First-principles data

Experiment gives Mg0.5Zn0.5O (alloy, P63mc) a band gap of 4.5 eV (film). ordered Mg0.5Zn0.5O in P3m1, no. 156 ((0001) plane strained biaxially by +3%) was studied in HSE06@PBE, where its calculated minimum direct band gap equals 3.001 eV.
Within HSE06@PBE, CsPt2Se3 in R-3m, no. 166 ((0001)-plane biaxial strain: +1%, cell clamped out of plane) is found to have a calculated minimum direct band gap of 1.640 eV.
Mo4S3Se4Te in P3m1, no. 156 was studied in GFN1-xTB (tight binding) (remark: doubtful: it relaxed to a cell whose proportions differ from the given one's by over 8%), where its calculated minimum direct band gap equals 0.616 eV.
A free-standing 2D crystal of SSeSn (biaxially strained in plane by +2.4%) was studied in PBE, where its calculated minimum direct band gap equals 1.428 eV.
Within PBEsol, Ge3N8SiSn2 in Pm, no. 6 (+3% [100] uniaxial strain, lateral dimensions fixed) is found to have a calculated minimum direct band gap of 1.130 eV.
When LaO3Sc (Pnma) is measured, the band gap is 6.0 eV (onset of optical conductivity). LaO3Sc in P6_3/mmc, no. 194 was studied in PBE, where its calculated minimum direct band gap equals 3.424 eV.
Ga2InO6Sc in P3m1, no. 156 ((0001) plane strained biaxially by +0.5%) was studied in r2SCAN0, where its calculated minimum direct band gap equals 4.701 eV.
O6Pb2TiZr in P4/mmm, no. 123 was studied in LDA+U, where its calculated minimum direct band gap equals 2.013 eV.
Ge2O6Ti in C222, no. 21 was studied in HSEsol, where its calculated minimum direct band gap equals 5.568 eV.
O8Si2TaY in I-4m2, no. 119 (ε_[100] = -1%, uniaxial) was studied in HSE06@PBE, where its calculated minimum direct band gap equals 5.563 eV.
ordered InTe0.5Se0.5 in Cm, no. 8 (-2.4% [100] uniaxial strain, lateral dimensions fixed) was studied in HSE06@PBE, where its calculated minimum direct band gap equals 0.895 eV.
Experiment gives unstrained Bi2GeTe4 (R-3m) a band gap of 0.2 eV. Within HSE06, Bi2GeTe4 in R-3m, no. 166 ((0001) plane strained biaxially by -2%) is found to have a calculated minimum direct band gap of 1.049 eV.
2H-Si0.5Ge0.5 ((11-20) plane strained biaxially by -1.2%) was studied in PBE0 (remark: doubtful: the step to a band edge, which was taken from another method's bands, may not hold here), where its calculated minimum direct band gap equals 1.644 eV.
Within PBEsol, NaO in Immm, no. 71 ((010) plane strained biaxially by -2.4%) is found to have a calculated minimum direct band gap of 1.996 eV.
Experiment gives unstrained CdGa2Se4 (I-4) a smallest direct gap of 2.43 eV (optical absorption). Within HSE06@PBE, defect chalcopyrite CdGa2Se4 in I-4 (-3% biaxial strain in the (001) plane, other dimensions held) is found to have a calculated minimum direct band gap of 2.351 eV.
BeBrCl in Ima2 was studied in TPSS, where its calculated minimum direct band gap equals 6.217 eV.
C3Sn in P-4m2, no. 115 (ε_[001] = +1.6%, uniaxial) was studied in PBE0@PBE, where its calculated minimum direct band gap equals 2.160 eV.
Experiment gives TiO2 (anatase, I41/amd) a smallest direct gap of 3.5 eV. fluorite TiO2 in Fm-3m was studied in PBEsol, where its calculated minimum direct band gap equals 1.795 eV.
Within PBEsol, C6Si5Sn in Cm, no. 8 ((001) plane strained biaxially by -1.2%) is found to have a calculated minimum direct band gap of 2.462 eV.
Sc2Se2Te in R3m, no. 160 ((0001) plane strained biaxially by -1%) was studied in GW (G0W0 from PBEsol), where its calculated minimum direct band gap equals 1.696 eV.
ordered WS1.5Te0.5 in P3m1, no. 156 was studied in revPBE, where its calculated minimum direct band gap equals 1.074 eV.
K2AuAs in Cmcm (+1% biaxial strain in the (001) plane) was studied in PBEsol, where its calculated minimum direct band gap equals 0.965 eV.
Within r²SCAN, As2O7Zn2 in C2/m, no. 12 ((010) plane strained biaxially by +1%) is found to have a calculated minimum direct band gap of 3.046 eV.
Within HSE06, KBiHf2O6 in Amm2 is found to have a calculated minimum direct band gap of 5.153 eV.